Calculated properties

Within r²SCAN+rVV10, C4H3N5O3 (space group P21/c) is found to have a valence-band separation Ev1 − Ev2 of 0.00 eV.
Al₄Ga₇Zn (space group P-1, #2) was studied in r2SCAN, where its distance between the nearest zinc and gallium atoms equals 2.81 angstrom, its distance between the nearest gallium and aluminum atoms equals 2.82 angstrom and its dNN(Ga–Ga) equals 2.82 angstrom.
Within r2SCAN, NaVNH₃O₃ (space group P6₃, #173) is found to have a me* in the ab plane of 27 mₑ and an effective mass of electrons along the crystallographic c axis of 36 mₑ.
Within r2SCAN, americium (Am) (space group Fm-3m, #225) is found to have a rigidity modulus of 14.6 GPa, a Young's modulus of 36.3 GPa, a Poisson's coefficient ν of 0.24, a theoretical density of 12 g/cc, a bulk modulus of 23.5 GPa and a universal anisotropy index A^U of 1.8. As measured, it has a density of 13.77 g/cm³ (fcc). As measured, Am (P63/mmc) has a bulk modulus of 30 GPa.
Within r2SCAN, PtLi₂Sb (space group F-43m, #216) is found to have a reflectance (λ = 450 nm) of 24 %, a reflectance (λ = 550 nm) of 11 %, a reflectance (λ = 633 nm) of 56 % and a reflectance (λ = 650 nm) of 66 %.
Within r2SCAN, PtMgBa (space group P4/nmm, #129) is found to have a Ba-5d N(EF) per eV per Ba atom of 0.36 and a Pt-5d N(EF) per eV per Pt atom of 0.075.
Pu₂ThF₁₁ (space group Ibam, #72) was studied in r²SCAN+U, where its mean atomic volume equals 18 Å³ per atom.
CrMo₅Ta₆ (space group Immm, #71) was studied in r2SCAN, where its mean atomic volume equals 17 Å³ per atom.
Within r2SCAN, ZrSc₄Y (space group Amm2, #38) is found to have a formation energy of 0.0 eV atom⁻¹.
C13H18O2S5 (space group C2/c) was studied in r²SCAN+rVV10 shifted to the HSE06 gap, where its absorption threshold for vertical transitions at α = 1 μm⁻¹ equals 3.07 eV, its calculated energy difference ΔE (absorption onset minus band gap) equals 0.00 eV, its absorption threshold for vertical transitions at α = 10 μm⁻¹ equals 3.19 eV, its linear absorption coefficient (direct transitions, 589 nm) equals 0.00 per μm and its photovoltaic efficiency limit of a 0.5 μm film from direct optical transitions equals 3.8 %.
Within r2SCAN, Ni₁₂SrB₆ (space group R-3m, #166) is found to have a formation energy of -0.4 eV atom⁻¹.
Ga₂Rh₅Ge (space group Pbam, #55) was studied in r2SCAN, where its Ge 4s PDOS per atom integrated over occupied states equals 1.3, its barycentre of the filled part of the Ge 4s band referenced to the Fermi energy equals -9.86 eV, its Ge 4p PDOS per atom integrated over occupied states equals 2.6 and its barycentre of the filled part of the Ge 4p band referenced to the Fermi energy equals -4.49 eV.
Within r2SCAN, RhNbTiHf (space group P4mm, #99) is found to have an energy width ΔE of the hyperbolic window of 0.00 eV and a ⟨ε2^inter⟩ (800–2500 nm) of 53.
Within r²SCAN+rVV10, SrSb3Se6 (space group P21/m) is found to have a mean atomic volume of 28 Å³ per atom.
W₃VNb₄ (space group Pmmm, #47) was studied in r2SCAN, where its Vzz(V) equals -0.43 ×10²¹ V/m², its ηQ(V) equals 0.08, its V quadrupolar coupling magnitude equals 0.539 MHz and its max. NQR freq. (V) equals 0.115 MHz.
Al2S3 (space group I41/amd) was studied in r2SCAN, where its effective mass of holes in the a–b plane equals 0.80 mₑ.